Computed values

[r2SCAN meta-GGA] monoclinic MgGeO3 in C2/m, #12, (001)-oriented surface, 5.7 Å film (remark: doubtful: it includes the strain energy of another functional's geometry): surface energy = 1.2 J/m²
[r2SCAN meta-GGA] trigonal HfWCN in P3m1, #156, point defect C_N^{0}, 36-atom cell: density of states within about 0.4 eV of the Fermi level = 0.384 states/eV per atom
[PET-MAD-S 1.6 (machine-learned potential)] MgZn2-type YRe2: volume = 19 Å³ per atom
[PET-OMat-S (machine-learned potential)] hexagonal W2GeSi in P-6m2, #187, (11-20)-oriented surface, 7.8 Å film: surface energy = 2.0 J/m²
[DFT (PBEsol)] Lu2MnS4 thiospinel, point defect C_i^{0}, 28-atom cell: largest shift of a host atom = 1.463 Å
[PET-MAD-S 1.6 (machine-learned potential)] rhombohedral CsNbF6 in R-3, #148, (11-20)-oriented surface, 4.0 Å film: surface energy = 0.1 J/m²
[SevenNet-l3i5 (machine-learned potential)] Sn4Se5S3 in Cm: formation energy = -0.3 eV per atom
[r2SCAN meta-GGA] Mg8SiGe3 in Pm-3m: formation energy = -0.3 eV per atom
[DFT (PBE)] B2 CoFe in Pm-3m, (110) surface, 15.8 Å film: magnetic moment = 2.3 μB per atom
[HSE06@PBE] rhombohedral Al2PAs in R3m, #160, (11-20)-oriented surface, 5.9 Å film: ionization energy = 5.9 eV
[DFT (PBE)] trigonal In2PSb in P3m1, #156, (11-20)-oriented surface, 4.4 Å film: electron affinity = 3.6 eV
[revPBE+D3(BJ)] zinc-blende ZnSe in F-43m, #216, (110)-oriented surface, 12.0 Å film: electron affinity = 3.7 eV; vs lab value: electron affinity 4.12 eV ((110) face, photoemission ionisation energy minus band gap)
[DFT (PBE)] Sc3Al, (111)-oriented slab, about 10 Å thick, with Ni for the outermost Sc: density of states within about 0.2 eV of the Fermi level = 0.818 states/eV per atom
[PBE+D3(BJ)] monoclinic In2GaAlSe6 in Cm, #8: formation energy = -0.6 eV per atom
[DFT-LDA] monoclinic VSn2S3Se3 in Cm, #8, 2D slab, 1 layer: density of states within about 0.2 eV of the Fermi level = 0.327 states/eV per atom, spin polarisation near the Fermi level = 28.85 %, largest spin moment on one atom = 0.417 μB
[DFT (PBE)] monoclinic CrAlB3 in Cm, #8 (remark: doubtful): density of states within about 0.2 eV of the Fermi level = 0.166 states/eV per atom